Calculated properties

At the r²SCAN level, Cu2ZnSiTe4 (I-4) shows a mean atomic volume of 26.5 Å3/atom.
According to HSEsol, zinc-blende CdTe (F-43m) has a mean atomic volume of 34.0 Å3/atom. Experimentally, it has a volume of 34.01 Å³/atom (diffraction).
At the r2SCAN+rVV10 level, SnSb2Te3 (P-3m1) shows a mean atomic volume of 31.9 Å3/atom.
At the r²SCAN level, the scandium cobalt telluride Sc12Co6Te (Im-3) shows a mean atomic volume of 19.2 Å3/atom.
At the r²SCAN level, the manganese palladium arsenide MnPdAs (P-62m) shows a theoretical band gap of 0.00 eV.
According to AFQMC on cohesion (against r2SCAN), RbLiZn3O4 (Cm) has a cohesive energy correction ΔE_coh from AFQMC of -0.01 eV/atom.
At the PBEsol+DMFT at 600 K with a fixed double counting, paramagnetic level, CsCl-type VFe shows a DMFT spectral gap in the paramagnetic state of 0.0 eV, a m*/m_DFT from DMFT of 2.20, a Sommerfeld coefficient γ per formula unit from DMFT of 31.3 mJ/(mol K²), a maximum root-mean-square z component of the instantaneous local moment in DMFT of 1.94 Bohr magnetons and a long-time local moment from DMFT of 0.95 Bohr magnetons.
At the r²SCAN level, the (103) surface of Th4NiGe8 (Pmm2) (no spin) shows a γ_surf of 1.13 J/m2.
At the r²SCAN level, a (201) slab of Mg2Al4Si5O18 (Cccm) (remark: perhaps lowered by a distortion) shows a γ_surf of 1.56 J/m2.
According to r²SCAN, CaAlSiH (P3m1) has a ρ of 2.29 g/cm^3, a ΔE vs. competing phases of 5 meV atom⁻¹ and an atomization energy per atom of 3.64 eV/atom.
According to r²SCAN, palladium(II) selenide (P42/m) has a ΔH_f of -0.39 eV/atom.
According to r²SCAN, the zirconium ruthenium oxide Zr3RuO (Cmcm) has a ρ of 7.73 g/cm^3, a ΔE vs. competing phases of 50 meV atom⁻¹, an atomization energy per atom of 6.67 eV/atom and a N(E_F) of 0.49 per eV per atom.
According to r2SCAN+rVV10, 1T-niobium ditelluride has a theoretical band gap of 0.00 eV. When NbTe2 (C2/m) is measured, the band gap is 0 eV (a metal, no gap).
According to r²SCAN, a (100) slab of V-Cr compound V8Cr (I4/mmm) has an electron work function of 3.85 eV.
According to r²SCAN, Rb2B2Se7 (C2/c) has a mean atomic volume of 28.9 Å3/atom. In experiments on it, the volume is 27.76 Å³/atom (diffraction).
According to the RPA on the volume (on r2SCAN's orbitals), AuGaSe2 (I-42d) has an equilibrium volume V_0 within the random phase approximation (RPA) of 24.16 Å3/atom.
According to GGA-PBEsol, Sc7Ge2Te2 (Imm2) has a K_0 of 80 GPa.
At the r²SCAN level, the (11-20) surface of NaAlPH (P3m1) shows a γ_surf of 0.82 J/m2.
At the r²SCAN level, a (110) slab of SiPN3 (Pmn21) shows a γ_surf of 1.32 J/m2.
According to diffusion Monte Carlo on cohesion (with LDA's fixed nodes, against r2SCAN), alpha-barium pentafluoroaluminate has a DMC correction to the cohesive energy of 0.06 eV/atom.
At the r2SCAN+rVV10 level, SbSeI (Pnma) shows a mean atomic volume of 32.0 Å3/atom. In the lab, it shows a volume of 31.15 Å³/atom (diffraction).
At the r2SCAN+U level, Fe2GaO2(BO3) (Pbam) shows a mean atomic volume of 9.9 Å3/atom.
At the r²SCAN level, the (100) surface of MnCu3 (Pm-3m) shows a γ_surf of 1.57 J/m2.
At the PBEsol+DMFT at 600 K with U = 6 eV, J = 0.93 eV and a fixed double counting, paramagnetic level, the calcium nickel carbide Ca3Ni7C2 (R-3m) (u: 6.0, j: 0.93, double counting: fixed, bands: pbesol, kelvin: 600) shows a DMFT spectral gap in the paramagnetic state of 0.0 eV, a m*/m_DFT from DMFT of 1.14, a Sommerfeld coefficient γ per formula unit from DMFT of 8.7 mJ/(mol K²), a largest long-time local moment (z component, paramagnetic DMFT) of 0.03 Bohr magnetons and a maximum root-mean-square z component of the instantaneous local moment in DMFT of 0.99 Bohr magnetons.